First-principles data

formula; symmetry; system; theory; remark; magnetization M [μB per atom]; experimental value
Mo2IrO6; No. 164; P = 7.5 GPa; r2SCAN+SOC; not the ground state; 0.43; -
Fe10Ga5Si; No. 71; -; PBEsol+SOC; -; 1.05; -
K2FeSe2; No. 72; -; r2SCANh; -; 0.80; -
Zr3V2Se10; C2/m; -; rev-vdW-DF2; -; 0.15; -
full-Heusler MnCo2Ge; -; +2% biaxial strain parallel to (111); HISS; -; 2.02; unstrained MnCo2Ge (L21 Heusler, Fm-3m): saturation moment per atom 1.246 μB (5 K, SQUID magnetometry)
MoAu2; P6/mmm; -; DFT (LDA); -; 0.00; -
Mg2Sc2Co; No. 139; P = 4 GPa; DFT (LDA); -; 0.07; -
Zr2TiCu3; No. 123; -; WC; -; 0.09; -
FeCo7; No. 123; -; DFT (PBEsol); -; 1.70; -
FePd2Ni5; I4/mmm; at 1.5 GPa; DFT (r2SCAN); -; 0.88; -
PbMn2F6; P-31m; spins alternating (0001) planes; DFT (PBEsol); -; 0.00; -
MnCo2InN; No. 123; -; vdW-DF2; -; 0.68; -
YCuF6; No. 148; -; HLE17; -; 0.25; -
EuFCl; No. 129; +1% strain applied along the [001] axis; DFT (r2SCAN); -; 2.33; -
CaCrCoC2; I-4m2; spins 120° spiral; rVV10; -; 0.00; -
CsVAs2O7; C2; +4.5% biaxial strain in the (010) plane; DFT (r2SCAN); -; 0.18; -
copper(II) metavanadate; No. 2; -; optB86b-vdW+U; -; 0.11; -
CeY2In3; No. 123; -; PBEsol+U; -; 0.14; -
TaIrCo4; No. 216; -; DFT (r2SCAN); -; 1.25; -
holmium monoselenide; No. 139; under uniaxial strain of +3% in the [100] direction, other dimensions fixed; DFT (r2SCAN); -; 0.00; -
VTe5; Cmcm; -; PBEsol+SOC; -; 0.17; -
TiMn2Al; P4/mmm; -; rSCAN; doubtful; 0.79; -
RbCuMnTe2; I-4m2; +1.2% uniaxial strain along [001]; HSE12s; -; 1.00; -
HfVSeTe3; Pm; on the lattice of HfNbSeTe3; optB86b-vdW; -; 0.22; -